First-principles data

When orthorhombic MgCdB4H16 in No. 35 is calculated with r2SCAN (remark: doubtful: the cell and its end members may not have kept one structure), the ΔE_mix vs. P42nm MgB2H8 and P42nm CdB2H8 is 0.348 meV atom⁻¹. When Ge at the As position in InAs (with 25% germanium) is calculated with PBE, the unit-cell parameter a is 6.200 angstrom, the average distance from the impurity site to the 4 nearest atoms is 2.663 angstrom and the ΔV_atom/V_atom is 0.664 %. When neutral interstitial Hf in monoclinic HfSSe in No. 6 (24 atoms per supercell) is calculated with PBE+D3(BJ), the maximum atomic displacement in the host lattice is 0.177 angstrom. We ran r²SCAN+rVV10 on Sb at the Mg position (next to 1 S and 3 Te) in trigonal Mg3S2Te in No. 156 (1 of 12 replaced) (remark: doubtful: it includes the strain energy of another functional's geometry) and found that its substitution energy E_sub is 3.9 eV. When Sc3YAl2N6 in C2 is calculated with PET-OMat-S+D3(BJ) (machine-learned potential), the bulk modulus B_0 is 173 GPa. When a (001)-oriented film of Ag (thickness ≈ 12 Å, Pt substituted for the outermost Ag) is calculated with LDA, the average nearest-neighbor distance ⟨d_NN⟩ is 2.788 angstrom, the thickness excluding van der Waals radii is 9.815 angstrom and the substituent–host nearest-neighbor distance in the film is 2.769 angstrom. When β-Nb2N is calculated with PBE, the density of states within about 0.4 eV of the Fermi energy is 0.431 states/eV per atom. We ran PBE+U on a neutral O monovacancy (site 2 of 4) in orthorhombic BaSr2Ti3O9 in No. 65 (30 atoms per supercell) (remark: doubtful) and found that its M_tot per cell is 1.989 μB. We ran PBE on a (110) film of MnNi2 (about 8 Å thick) and found that its total magnetic moment per atom is 1.6 μB/atom. We ran PBEsol+U on a two-dimensional structure of orthorhombic CrOCl in No. 59 (1L nanosheet) and found that its E_vac − E_CBM is 5.2 eV. When trigonal SrPb2F6 in No. 164 is calculated with PBEsol, the elastic stiffness c44 is 28.68 GPa, the highest Γ-point phonon frequency of the simulation cell is 316.7 cm⁻¹, the Poisson's ratio (Hill) is 0.340, the speed of sound (longitudinal, polycrystalline) is 4.035 km/s, the S-wave velocity of the polycrystalline material is 1.987 km/s and the Debye temperature (elastic) is 259.8 K. When a (010) slab of orthorhombic InGaN2 in No. 26 (film 5.9 angstroms in thickness) is calculated with PBE, the theoretical minimum direct energy gap is 0.928 eV. Experiment gives In0.5Ga0.5N (alloy, wurtzite, P63mc) a band gap of 1.75 eV (film, 295 K, optical absorption). When B at the N position in trigonal TaNbCN in No. 156 (1 of 9 replaced) is calculated with PBEsol, the unit-cell parameter a is 2.992 angstrom, the lattice parameter c is 5.710 angstrom, the average distance from the impurity site to the 6 nearest atoms is 2.276 angstrom and the ΔV_atom/V_atom is 1.029 %. We ran PBE+D3 on trigonal LaLuO3 in No. 156 (remark: doubtful) and found that its conduction-band effective mass is 0.98 m0. When a (100) slab of orthorhombic ZrTiO4 in No. 31 (film 7.9 angstroms in thickness) is calculated with MACE-MPA-0 (machine-learned potential), the surface energy per unit area is 0.5 J/m2. We ran revTPSS on a (110) slab of tetragonal YSc2In2N5 in No. 107 (film 9.4 angstroms in thickness) and found that its VBM depth below vacuum is 3.8 eV.